Calculated properties

ordered ZnS₀.₅Se₀.₅ (P-4m2, No. 115), 3 GPa | Stillinger-Weber (force field) | atomic volume 21 A^3/atom
wurtzite GaP (P6₃mc, No. 186) | PBEsol | atomic volume 20 A^3/atom; vs experiment: GaP (F-43m): volume 20.24 Å³/atom (diffraction)